Within DFT-PBE, CaCNSb [R3m, No. 160] (at a pressure of 1 GPa) is found to have a volume of 23.2 Å³ per atom.

Ti2Nb2CN3 [Pmmm, No. 47] (under uniaxial strain of -1% in the [010] direction) was studied in PET-OMAD-S (machine-learned potential), where its energy relative to the unstrained cell equals 1.848 meV/atom and its uniaxial stress, positive in tension equals -5.928 GPa.

NiSiH6 [P4/mmm, No. 123] was studied in rev-vdW-DF2, where its volume equals 8.5 Å³ per atom.

Within MACE-MPA-0 (machine-learned potential), ordered Ge0.1Si0.9 [I-4, No. 82] (biaxial ε∥ = -2.4%, (001) plane) is found to have a volume of 20.2 Å³ per atom.

Within DFT-PBE, Sc4InAl3N8 [C2/m, No. 12] (under uniaxial strain of -0.5% in the [100] direction) is found to have a theoretical smallest direct gap of 1.477 eV.

Within RPBE, Ni2GeSi [P21/m] is found to have a volume of 13.3 Å³ per atom.

Within DFT-PBEsol, 15R-ZnS [R3m] is found to have an energy relative to the P63mc structure of -0.14 meV/atom.

Within DFT-r2SCAN, shandite-type Ni3Sn2S2 is found to have a volume of 16.3 Å³ per atom. Experiment gives it a volume of 16.25 Å³/atom (diffraction).

Within MACE-MPA-0 (machine-learned potential), RuFeNiAl [F-43m] (-1.6% uniaxial strain along [111]) is found to have a volume of 12.7 Å³ per atom.

Within DFT-PBE, GaYP2 [P3m1, No. 156] is found to have a formation energy of -0.61 eV per atom.

Within PBE+D3(BJ), PtS2 [P-3m1, No. 164] is found to have a volume of 17.2 Å³ per atom. In the lab, it shows a volume of 18.26 Å³/atom (diffraction).

WC-type VC (biaxial ε∥ = -1%, (0001) plane) was studied in DFT (LDA), where its density of states within about 0.2 eV of the Fermi level equals 1.081 states/eV per atom, its mean Fermi velocity equals 2.584 10⁵ m/s, its largest spin moment on one atom equals 0.000 μB, its energy relative to the unstrained cell equals 3.260 meV/atom and its mean in-plane stress, positive in tension equals -6.100 GPa.

Within DFT-r2SCAN, SrCr2SiO6 [Cc, No. 9] is found to have a largest spin moment on one atom of 2.950 μB.

Within DFT-HSE06, VSnTe4 [P3m1, No. 156] (ferromagnetic (10-10) planes stacked antiferromagnetically) is found to have a theoretical band gap of 0.00 eV.

ordered In0.5Ga0.5Bi [R3m, No. 160] was studied in DFT (LDA), where its volume equals 33.4 Å³ per atom.

Within DFT-r2SCAN, cementite (Fe3C) is found to have a lattice constant a of 5.183 Å, a lattice constant b of 6.533 Å, a lattice constant c of 4.553 Å, a density of 7.735 g/cm³ and a mean distance to the nearest neighbour of 2.020 Å. In the lab, it shows a = 5.084, b = 6.751, c = 4.516 Å (240 K, diffraction, on the paper's own axes) and a density of 7.7 g/cm³.